DFT results

formula; space group; theory; average volume per atom [Å³/atom]; measured
La6Sb4O12Te3; #227; r²SCAN; 19.4; -
SrPd3Al5; #63; r²SCAN; 18.8; -
ε-Ag2V4O11; #12; r²SCAN; 12.0; volume = 12.13 Å³/atom (diffraction)
Ba3In2; #15; r²SCAN; 42.1; -
Sr5Zn3; P4/mmm; r²SCAN; 35.4; -
Y4As3Te; Pmmm; r2SCAN+rVV10; 25.5; -
Hf2Sb; I4/mmm; r²SCAN; 21.7; -
Y3Au2Zn4; #12; r²SCAN; 20.3; -
LaYAgIn; #216; r²SCAN; 27.8; -
Tl3InPu2Te6; #12; r2SCAN+rVV10; 34.6; -
C14H8AgN3O3; #2; r2SCAN+rVV10; 10.9; -
CdGaSbS; #160; r2SCAN+rVV10; 26.8; -
ordered Ta0.8Nb0.2Mn; #123; r²SCAN; 14.1; -
La4BiSbTe2; #10; r2SCAN+rVV10; 34.7; -
Pd6Ga2P; P-62m; r²SCAN; 14.6; -
SrCu2P4; Fddd; r²SCAN; 18.1; -